Calculated properties

1. tetragonal AuNb$_7$ (space group P4/mmm, #123): rMS-RPBEl density of states within about 0.4 eV of the Fermi level 0.881 states/eV per atom
2. Ca3Sc2HfAs6 (space group C2/m), neutral Sc vacancy, 36-atom cell: r2SCAN+rVV10 density of states within about 0.4 eV of the Fermi level 0.156 states/eV per atom
3. Ti3TaWC5 (space group R3m), neutral C vacancy (site 2 of 5), 40-atom cell: HSE06 hybrid DFT density of states within about 0.4 eV of the Fermi level 0.224 states/eV per atom
4. hexagonal Cu$_2$Nb (space group P6/mmm, #191), molybdenum at the niobium position, on 1 of 12 sublattice sites: r2SCAN meta-GGA density of states within about 0.4 eV of the Fermi level 0.365 states/eV per atom
5. Co3IrAl2Ga2 (space group Pmmm): r2SCAN meta-GGA density of states within about 0.4 eV of the Fermi level 0.368 states/eV per atom, spin polarisation near the Fermi level 34.03 %, shear modulus (Hill average) 68.76 GPa, Young's modulus (Hill average) 184.3 GPa, largest spin moment on one atom 0.587 μB, energy of mixing from Co3IrAl4 and Co3IrGa4 in the Pmmm structure 4.038 meV/atom
6. orthorhombic CaO$_4$Ti$_2$ (space group Cmcm, #63), phosphorus at the titanium position, 8.33% P substitution: r2SCAN+rVV10 density of states within about 0.4 eV of the Fermi level 0.428 states/eV per atom
7. trigonal Al$_2$C$_4$Ta$_3$Zr$_3$ (space group P3m1, #156), zinc at the aluminum position (next to 6 Al, 3 Ta and 3 Zr), on 1 of 6 sublattice sites: DFT (PBEsol) density of states within about 0.4 eV of the Fermi level 0.342 states/eV per atom
8. cubic Rh$_7$Ru (space group Fm$\bar{3}$m, #225), neutral ruthenium-on-rhodium antisite (next to 12 Rh), 32-atom supercell: DFT-LDA density of states within about 0.4 eV of the Fermi level 1.288 states/eV per atom
9. Ga3AlN3As (space group Cm), Cd substituting for Al (site 1 of 2), 1 in 4: DFT (PBEsol) (remark: doubtful: it relaxed to a cell whose proportions differ from the given one's by over 8%) density of states within about 0.4 eV of the Fermi level 0.052 states/eV per atom
10. monoclinic S$_8$V$_5$ (space group C2/m, #12), phosphorus at the vanadium position (site 1 of 3), 20% P substitution: BLYP density of states within about 0.4 eV of the Fermi level 0.630 states/eV per atom, spin polarisation near the Fermi level 28.75 %, net spin moment of the cell 5.926 μB, largest spin moment on one atom 1.287 μB
11. theta-MnN (space group I4/mmm, #139): DFT (PBEsol) density of states within about 0.4 eV of the Fermi level 0.541 states/eV per atom, largest spin moment on one atom 2.764 μB; vs measured: MnN (theta-MnN, tetragonally distorted NaCl type, I4/mmm): ordered moment = 3.3 μB (for Mn, 300 K, neutron powder diffraction)
12. cubic InMg$_7$ (space group Fm$\bar{3}$m, #225): optB88-vdW (remark: doubtful) density of states within about 0.4 eV of the Fermi level 0.389 states/eV per atom
13. orthorhombic C$_4$TaTi$_3$ (space group Cmmm, #65), neutral interstitial carbon, 32-atom supercell: HISS density of states within about 0.4 eV of the Fermi level 0.162 states/eV per atom
14. rhombohedral InPd$_2$Sr (space group R$\bar{3}$m, #166), neutral palladium monovacancy, 32-atom supercell: BEEF-vdW density of states within about 0.4 eV of the Fermi level 0.485 states/eV per atom
15. cubic OsV (space group Pm$\bar{3}$m, #221), neutral osmium monovacancy, 32-atom supercell: DFT (PBEsol) density of states within about 0.4 eV of the Fermi level 1.169 states/eV per atom, spin polarisation near the Fermi level 3.80 %, net spin moment of the cell 1.731 μB, largest spin moment on one atom 0.176 μB
16. trigonal AuNiSbSn (space group P3m1, #156), arsenic at the tin position, on 1 of 9 sublattice sites: HSE06 hybrid DFT density of states within about 0.4 eV of the Fermi level 0.317 states/eV per atom